Calculated properties

CMgN2 (No. 194), substitutional indium on the magnesium site, 1 out of 18
functional: LDA
computed widest gap near the Fermi level: 2.241 eV
computed gap between filled and empty levels: 0.000 eV

indium fluoride In2F3 (No. 2), substitutional chlorine on the fluorine site (site 3 of 3), 1 out of 18
functional: PBEsol0
remark: doubtful: it relaxed to a cell whose proportions differ from the given one's by over 8%
computed widest gap near the Fermi level: 2.499 eV
computed gap between filled and empty levels: 2.499 eV

ordered Mg0.5Cd0.25Zn0.25Te (No. 160), neutral tellurium antisite on the cadmium site, 32 atoms/cell
functional: ωB97X
computed widest gap near the Fermi level: 5.231 eV
computed gap between filled and empty levels: 5.231 eV

CsRbCd2Sb2 (P-3m1)
functional: evGW0@r²SCAN
computed widest gap near the Fermi level: 0.727 eV
computed gap between filled and empty levels: 0.727 eV

inverse perovskite Ba3OSi, substitutional sulfur on the oxygen site, 1 out of 8
functional: HSE06
computed widest gap near the Fermi level: 0.899 eV
computed gap between filled and empty levels: 0.899 eV
lab value: undoped Ba3OSi (orthorhombic inverse perovskite, Pnma): band gap = 0.62 eV (ceramic, 300 K, diffuse reflectance)

K2S4SbY (No. 10), neutral yttrium antisite on the potassium site (site 1 of 2), 32 atoms/cell
functional: PBEsol
remark: doubtful: the moment doesn't fit the electron count, so bands are partly filled on this k-mesh
computed widest gap near the Fermi level: 1.286 eV
computed gap between filled and empty levels: 0.000 eV

rhombohedral AlLaO3, substitutional nickel on the aluminum site, 12.5% Ni doping
functional: HSE06
computed widest gap near the Fermi level: 1.952 eV
computed gap between filled and empty levels: 1.599 eV
net spin moment of the cell: 1 μB
largest spin moment on one atom: 0.911 μB
lab value: undoped AlLaO3 (perovskite, R-3c): band gap = 5.6 eV

ordered Cd0.8Hg0.2S0.4Se0.6 (No. 8), neutral selenium self-interstitial, 30 atoms/cell
functional: PBEsol0
computed widest gap near the Fermi level: 1.924 eV
computed gap between filled and empty levels: 1.924 eV

MgGeP2 (I-42d), Ga substituting for Ge, 1 in 10
functional: HSE06
computed widest gap near the Fermi level: 2.081 eV
computed gap between filled and empty levels: 0.000 eV
lab value: undoped MgGeP2 (sphalerite, F-43m): band gap = 2.0 eV

delafossite AlCuO2 (No. 166)
functional: PBEsol
computed widest gap near the Fermi level: 1.945 eV
computed gap between filled and empty levels: 1.945 eV

Cd2Zn6S5Te3 (P3m1)
functional: HSE06
computed widest gap near the Fermi level: 0.581 eV
computed gap between filled and empty levels: 0.581 eV

BCNa (No. 187)
functional: r2SCAN
computed widest gap near the Fermi level: 0.649 eV
computed gap between filled and empty levels: 0.649 eV

indium aluminum antimonide InAl2Sb3 (No. 9), substitutional lead on the indium site, 1 out of 6
functional: r²SCAN+rVV10
computed widest gap near the Fermi level: 0.461 eV
computed gap between filled and empty levels: 0.000 eV

potassium indium hydride KInH (No. 166), neutral indium vacancy, 24 atoms/cell
functional: PBEsol
remark: doubtful: the moment doesn't fit the electron count, so bands are partly filled on this k-mesh
computed widest gap near the Fermi level: 0.231 eV
computed gap between filled and empty levels: 0.000 eV

wurtzite AsIn (No. 186)
functional: B3LYP
computed widest gap near the Fermi level: 0.730 eV
computed gap between filled and empty levels: 0.730 eV
lab value: AsIn (wurtzite, P63mc): band gap = 0.44 eV (nanostructure, 300 K, polarized photocurrent spectroscopy)

Ag2S2SnTe2Zn (No. 42), neutral interstitial neon atom, 32 atoms/cell
functional: HSE06
computed widest gap near the Fermi level: 0.212 eV
computed gap between filled and empty levels: 0.212 eV

Fr3IrF6 (Fm-3m), neutral O interstitial, 30-atom cell
functional: r²SCAN+D3(BJ)
computed widest gap near the Fermi level: 1.802 eV
computed gap between filled and empty levels: 0.000 eV

KO8S2V (No. 12), neutral interstitial copper atom, 36 atoms/cell
functional: SOGGA
computed widest gap near the Fermi level: 1.389 eV
computed gap between filled and empty levels: 0.000 eV

Rb2GeAs2 (Ibam)
functional: GW (G₀W₀@r²SCAN)
computed widest gap near the Fermi level: 1.810 eV
computed gap between filled and empty levels: 1.810 eV

GeSi5 (No. 13)
functional: HSE06
computed widest gap near the Fermi level: 1.075 eV
computed gap between filled and empty levels: 1.075 eV

strontium titanium lead oxide Sr2TiPbO6 (No. 14), neutral oxygen vacancy (site 1 of 3), 40 atoms/cell
functional: r²SCAN+rVV10
computed widest gap near the Fermi level: 1.620 eV
computed gap between filled and empty levels: 1.620 eV

scandium silver chromium oxide ScAgCr2O8 (No. 119)
functional: r2SCAN
computed widest gap near the Fermi level: 0.815 eV
computed gap between filled and empty levels: 0.815 eV

ordered In0.75Ga0.25Te0.25Se0.75 (No. 31), neutral selenium antisite on the gallium site, 32 atoms/cell
functional: GW (G₀W₀@r²SCAN)
computed widest gap near the Fermi level: 0.861 eV
computed gap between filled and empty levels: 0.861 eV

YSeF (P-6m2), As substituting for Se, 12.5% As
functional: PBEsol
computed widest gap near the Fermi level: 0.883 eV
computed gap between filled and empty levels: 0.000 eV